Calculated properties

Compound & Symmetry & System & experiment & Method & Remark & Result \\
\hline
double perovskite Ba2NdNbO6 & - & substitutional P impurity at the O site (4-fold site), 16.7% P & Ba2NdNbO6 (C2/m): band gap = 3.9 eV (nanostructure, UV-visible absorption) & GGA-PBEsol & - & calculated largest Eg near the Fermi energy 0.495 eV; calculated HOMO-LUMO energy gap ΔEHL 0.000 eV \\
CoIr3C & P4/mmm & - & - & GGA-PBE & - & density ρ 16.92 g/cm^3; average nearest-neighbor distance 2.151 angstrom; unit-cell parameter a 4.026 angstrom; lattice parameter c 3.921 angstrom; average distance between Co and its 2 nearest neighbours 1.960 angstrom; average distance between Ir and its 2 nearest neighbours 2.279 angstrom \\
K2PdC2 & P-3m1 & neutral vacant C site, 30-atom cell & - & DFT-LDA & - & total spin magnetic moment of the cell 2 Bohr magnetons; highest spin moment of any atom 0.441 Bohr magnetons \\
GaAl3Sb4 & Amm2 & - & - & GGA-PBEsol & - & E_f -0.1 eV/atom \\
beta-Si3N4 & - & (0001) surface plane, 7.3 Å film & - & HSE06@PBE & - & ionisation energy 6.7 eV \\
stishovite (SiO2) & P4_2/mnm & substitutional N impurity at the O site, 12.5% N & - & DFT-LDA & - & total spin magnetic moment of the cell 0.906 Bohr magnetons; highest spin moment of any atom 0.684 Bohr magnetons \\
WMoS3Se & P3m1 & substitutional Re impurity at the Mo site, 1 in 4 & - & PBE+D3(BJ) & - & energy of substitution 1.9 eV \\
beta-HgS & F-43m & - & volume = 25.05 Å³/atom (diffraction) & Stillinger-Weber (force field) & - & volume per atom 25 Å³ per atom \\
dhcp Co & - & - & Co (close-packed cubic, Fm-3m): saturation moment per atom = 1.7 μB & GGA-PBEsol & - & magnetization M 1.6 Bohr magnetons per atom \\
Sc2AlN3 & I4/mmm & (001) surface, 6.5 Å film & - & GGA-PBEsol & - & calculated energy gap 0.6 eV \\
LaRhAs & I4_1md & substitutional Si impurity at the As site, 25% Si & - & GGA-PBEsol & - & density of states within about 0.4 eV of the Fermi energy 0.585 states/eV per atom \\
Cu & - & (111) surface plane, 10.3 Å film & Cu (Fm-3m): mean surface energy = 1.65 J/m² & GGA-PBEsol & - & surface energy per unit area 1.6 J/m² \\
In2PBi & R3m & - & - & GGA-PBEsol & - & E_f 0.0 eV/atom \\
Si3GeSn2 & P3m1 & (11-20) surface plane, 6.3 Å film, hydrogen-capped & - & GGA-PBE & - & film thickness t between the outermost non-hydrogen atom centers 4.376 angstrom; smallest separation between two non-hydrogen atoms 2.380 angstrom \\
Pd2PtCo3O6 & C2/m & (100) surface plane, 14.7 Å film & - & GGA-PBEsol & - & surface energy per unit area 1.8 J/m² \\
In2PAs & P-4m2 & - & - & r2SCAN meta-GGA & - & calculated largest Eg near the Fermi energy 0.330 eV; calculated HOMO-LUMO energy gap ΔEHL 0.330 eV \\
Al2TeSe & - & two-dimensional structure & - & HSE06@PBE & - & calculated largest Eg near the Fermi energy 2.235 eV; calculated HOMO-LUMO energy gap ΔEHL 2.235 eV \\
NiAs-type CrTe & - & (11-20) surface plane, 4.1 Å film & - & WC & - & magnetization M 2.0 Bohr magnetons per atom \\
In2Al2AsSb3 & Pmm2 & - & - & r2SCAN meta-GGA & - & E_f -0.3 eV/atom \\
Al2PAs & P-4m2 & (100) surface plane, 13.9 Å film & - & GGA-PBE & - & ionisation energy 5.4 eV \\
CaGeSi & R3m & (11-20) surface plane, 5.9 Å film & - & r2SCAN meta-GGA & - & work function 3.6 eV \\
Ga4Al4N4AsP3 & R3m & - & - & GGA-PBE & - & density ρ 3.909 g/cm^3; average nearest-neighbor distance 2.056 angstrom; unit-cell parameter a 7.136 angstrom; lattice parameter c 17.65 angstrom; average distance between P and its 4 nearest neighbours 2.308 angstrom; average distance between As and its 4 nearest neighbours 2.358 angstrom \\
Fe & Fm-3m & - & - & vdW-DF-cx & doubtful & density of states within about 0.2 eV of the Fermi energy 1.615 states/eV per atom; mean Fermi velocity ⟨vF⟩ 3.745 10⁵ m/s \\
Te11Se & C2 & - & - & GGA-PBEsol & - & separation of the closest pair of atoms 2.700 angstrom \\
LiOs2AgO6 & R32 & - & - & GGA-PBEsol & - & unit-cell parameter a 5.282 angstrom; lattice parameter c 13.11 angstrom \\
HfZrS2Se2 & Cm & two-dimensional structure, 2 layers & - & r2SCAN meta-GGA & doubtful & ionisation energy 5.9 eV \\
FePS3 & C2/m & - & - & DFT-LDA & - & magnetization M 0.7 Bohr magnetons per atom \\
VGe2 & P6222 & - & - & GGA-PBEsol & - & calculated energy gap 0.0 eV \\
WRuO4 & Cmmm & - & - & GGA-PBEsol & - & volume per atom 11 Å³ per atom \\
Ga5PAs4 & Cm & substitutional Se impurity at the As site (site 1 of 4), 1 in 20 & - & PBE+D3 & doubtful: it includes the strain energy of another functional's geometry & energy of substitution 0.1 eV \\
SiGe & R-3m & (11-20) surface plane, 3.9 Å film, hydrogen-capped & - & GGA-PBEsol & - & film thickness t between the outermost non-hydrogen atom centers 1.961 angstrom; smallest separation between two non-hydrogen atoms 2.343 angstrom \\
BaSrF4 & R-3m & - & - & DFT-LDA & without LO-TO splitting & highest phonon wavenumber at q = 0 (without LO–TO splitting) 321 1/cm \\